DFT results

crystal	space group	system	theory	remark	result	experimental value
monoclinic K2PdMg2Cl8	#12	-	PET-OMat-S (machine-learned potential)	-	enthalpy of formation -1.70 eV/atom	-
tetragonal Co4PtPd2Ni3	#99	at 15 GPa	DFT (PBEsol)	-	dilatation ΔV/V -5.547 %	-
W2NbGe2	P4/mbm	-	DFT (PBEsol)	-	enthalpy of formation 0.09 eV/atom	-
monoclinic MoPt2Se5Te	#8	-	r2SCAN+rVV10	-	calculated lowest direct band-gap energy E_dir 0.169 eV	-
BaAlCuS3	Cmcm	-	MACE-MPA-0 (machine-learned potential)	-	enthalpy of formation -1.13 eV/atom	-
tetragonal CaIrFeGe2	#119	-	DFT (PBEsol)	-	magnetization M 0.16 μ_B/atom	-
Cr3CoAl4	P4/mmm	-	PET-OMat-S (machine-learned potential)	-	enthalpy of formation -0.15 eV/atom	-
trigonal RuAg2Cu3	#156	+2.4% biaxial strain in the (0001) plane	PBEsol+DMFT	-	calculated energy gap 0.00 eV	-
tetragonal Ba2CoPtN	#123	-	HISS	-	calculated energy gap 0.00 eV	-
monoclinic lithium zinc orthosilicate	#12	-	MACE-MPA-0 (machine-learned potential)	without LO-TO splitting	top zone-centre optical mode 654 1/cm	-
rhombohedral Sc3InO6	#146	on the lattice of Sc3VO6	GW (G0W0@r2SCAN)	-	energy at which optical absorption first reaches 10 per micrometre 6.579 eV; R at 589 nm 10.97 %; refractive index at 589 nm 1.991; extinction coefficient k at 589 nm 0.000; refractive index at 193 nm 2.705; extinction coefficient k at 193 nm 0.073	-
cubic LiZrCoSi	#215	-	DFT (r2SCAN)	-	electronic DOS in a window of about ±0.4 eV centered on the Fermi energy 0.298 states/eV per atom; near-E_F spin polarization 1.78 %; highest spin magnetic moment among all atomic sites 1.460 Bohr magnetons; energy relative to the ordered F-43m structure 167.6 meV atom⁻¹	-
tetragonal BeHg4Se5	#82	+1.6% biaxial strain in the (100) plane	DFT (PBEsol)	-	V/N 26.2 Å³/atom	-
orthorhombic MgCdZnHgTe4	#25	+2% uniaxial strain along [010]	DFT (PBEsol)	-	average electron effective mass 0.07 m₀	-
cubic Zr4P	#221	-	hybrid DFT (HSE06)	-	V/N 23.5 Å³/atom	-
monoclinic tin(IV) selenide	#14	-	optPBE-vdW	-	calculated energy gap 1.48 eV	SnSe2 (P-3m1): band gap = 1.02 eV
chalcopyrite AIS	#122	-1.5% uniaxial strain along [110]	hybrid DFT (HSE06)	-	V/N 24.7 Å³/atom	unstrained AgInS2 (I-42d): volume = 24.16 Å³/atom (diffraction)
tetragonal Nb2MoWO10	#115	-	mBEEF	doubtful: it includes the strain energy of another functional's geometry	enthalpy of formation -2.51 eV/atom	-
cubic PtCu3	#221	+2% biaxial strain in the (110) plane	DFT (PBEsol)	-	electronic DOS in a window of about ±0.2 eV centered on the Fermi energy 0.477 states/eV per atom; strain energy E_s 8.983 meV atom⁻¹; mean in-plane stress (negative in compression) 5.902 GPa	-
trigonal Sn3Ta2SSe9	#156	-	hybrid DFT (HSE06)	-	calculated energy gap 0.00 eV	-
Co2B	I4/mcm	no spin	DFT (r2SCAN)	-	V/N 8.4 Å³/atom	Co2B (I4/mcm): volume = 8.85 Å³/atom (diffraction)
SF6	Im-3m	at 6 GPa	vdW-DF	without LO-TO splitting	top zone-centre optical mode 804 1/cm	-
orthorhombic V3C	#62	-	PET-OMAD-S (machine-learned potential)	doubtful: it relaxed to a cell whose proportions differ from the given one's by over 8%	Debye temperature from elastic wave velocities 611.3 K	-
HgTlAsSe	R3m	-	DFT (PBEsol)	-	V/N 29.7 Å³/atom	-